At the MACE-MPA-0+D3(BJ) (machine-learned potential) level, ZnSc4As4S [R3m, No. 160] (uniaxially strained by -0.5% along [11-20]) shows a volume of 26.7 Å³ per atom.

At the EAM (force field) level, TaMoCo6 [I4mm, No. 107] shows a volume of 12.3 Å³ per atom.

According to DFT (r2SCAN), Y4AuAsSe2 [P2/m, No. 10] (uniaxially strained by -0.8% along [010]) has a volume of 24.7 Å³ per atom.

At the rev-vdW-DF2 level, WSe2 [P21/m] shows a volume of 21.7 Å³ per atom. As measured, WSe2 (P63/mmc) has a volume of 20.15 Å³/atom (diffraction).

At the DFT (PBEsol) level, MgRh6Ni [C2/m, No. 12] shows a volume of 13.5 Å³ per atom.

According to rVV10, discandium carbide [P-3m1, No. 164] has a volume of 18.0 Å³ per atom.

According to PET-OMat-S (machine-learned potential), AgIn4I5 [R-3m] has a volume of 39.9 Å³ per atom.

At the DFT (PBEsol) level, CoPt6Fe5 [Cmmm, No. 65] (under an applied pressure of 7.5 GPa) shows a volume of 13.0 Å³ per atom.

According to vdW-DF3-opt1, Cs2AgAuTe2 [P-6m2, No. 187] has a volume of 35.9 Å³ per atom.

At the EAM (force field) level, Ag8Fe [I4/mmm, No. 139] (remark: not the ground state) shows a volume of 16.6 Å³ per atom.

According to r2SCAN+D3(BJ), rhombohedral lanthanum oxyfluoride has a volume of 15.8 Å³ per atom. Measurements on it find a volume of 15.96 Å³/atom (diffraction).

According to PET-MAD-S 1.6 (machine-learned potential), CdZn5 [P-62m] (remark: doubtful: it relaxed to a cell whose proportions differ from the given one's by over 8%) has a volume of 15.7 Å³ per atom.

According to optPBE-vdW, AlSF [P-1, No. 2] has a volume of 17.6 Å³ per atom.

According to r2SCAN+D3(BJ), S [C2/m] has a volume of 21.2 Å³ per atom. When S (Fddd) is measured, the volume is 25.76 Å³/atom (298 K, diffraction).

According to PET-OMAD-S (machine-learned potential), PtAu4Cu3 [Pmmm, No. 47] has a volume of 14.7 Å³ per atom.

At the optB88-vdW level, indium fluoride [R-3c, No. 167] ((0001) biaxial strain, ε = -0.75%) shows a volume of 14.2 Å³ per atom. When unstrained InF3 (R-3c) is measured, the volume is 15.19 Å³/atom (diffraction).

According to DFT (PBEsol), Au6InGe [Cmmm, No. 65] has a volume of 18.0 Å³ per atom.

At the DFT (r2SCAN) level, Nb7C2N5 [Immm] (Immm order with 29% unlike pairs) shows a volume of 10.9 Å³ per atom.

According to DFT (PBEsol), Ba2WO5 [Pnma] has a volume of 15.0 Å³ per atom.

According to DFT (r2SCAN), RbAg3I6 [Cmmm, No. 65] (under an applied pressure of 1.5 GPa) has a volume of 35.4 Å³ per atom.

At the PET-OMat-S (machine-learned potential) level, Hf3B2N [P-3m1, No. 164] (uniaxially strained by +2.4% along [0001]) shows a volume of 13.4 Å³ per atom.

According to DFT (PBEsol), ordered La2PtPdAs1.5P0.5 [Pmm2, No. 25] has a volume of 21.5 Å³ per atom.

According to MACE-MPA-0 (machine-learned potential), MoFe5 [P-62m, No. 189] has a volume of 12.0 Å³ per atom.

At the hybrid DFT (HSE06) level, Ti4AlN3 [P63/mmc, No. 194] shows a volume of 11.1 Å³ per atom. In the lab, it shows a volume of 11.33 Å³/atom (diffraction).